Zr4ON3 [Pm-3m] by PBEsol -> shear modulus 139 GPa, Young's modulus 355 GPa
RuHg10PbSe4S8 [P1] by r2SCAN+rVV10 -> shear modulus 15 GPa, Young's modulus 39 GPa
Mo3Al2Sr3O6N6 [Ia-3] by r²SCAN -> volume 13.2 Å³/atom
Pb3AgSiSe4Br3 [P63] by HSE06 -> computed band gap 2.93 eV
Sn2InCd4Li8SbTe16 [Pm], silver at an interstitial site (Ag_i) by r2SCAN+rVV10 (remark: with one Li atom pushed out of its site, may include the filling of a band) -> binding energy of one added Ag atom 0.02 eV
Zn2Be2Se3S [Pmn21] by r2SCAN, without spin-orbit coupling, over all directions -> mean electron mass 0.40 m_e
SrTi2N3 [Immm], (010) surface by r²SCAN (remark: on (010), with the saddle 0.16 eV below the gas) -> barrier to splitting gaseous NH3 in r2SCAN 0.00 eV
SnPbK2Br2Cl4 [P21/c] by r2SCAN+rVV10 -> volume 31.4 Å³/atom
Pd2V4C3 (0001) [P-3m1] by r²SCAN -> adsorption energy of CO by r2SCAN -1.13 eV
Pb4InLaNa2 (103) [I4/mmm] by r2SCAN+rVV10 -> surface energy 0.62 J/m2
ScAgBa2O4 [P4/mmm] by the study of doping limits (r2SCAN, against HSE06's band edges) -> n-type doping limit below the conduction-band bottom 0.86 eV, p-type doping limit above the valence-band top 0.64 eV
IrMg [Pm-3m] by r2SCAN+rVV10 -> net moment 0.00 μB/atom
Sn11AgPd11ScLa12 [Amm2] by r²SCAN -> density 8.14 g/cm³, energy above competing phases 33 meV/atom, cohesive energy 4.67 eV/atom, states at Fermi level 0.32 per eV per atom
AlZnSbTe [Pmn21], pH: 7 by a Pourbaix diagram (r2SCAN+rVV10, with tabulated energies of ions and oxides) -> driving force to decompose in water at pH 7 and 0 V 1.08 eV per atom, share of its atoms other than O and H that dissolve or leave as gas at pH 7 and 0 V 0.00 %, volume of the solids with oxygen that it turns into at pH 7 and 0 V, over its own 0.3
Pt3NiWV [Pmm2] by r²SCAN -> net moment 0.00 μB/atom
TaCo3 [R-3m] by r²SCAN -> net moment 0.47 μB/atom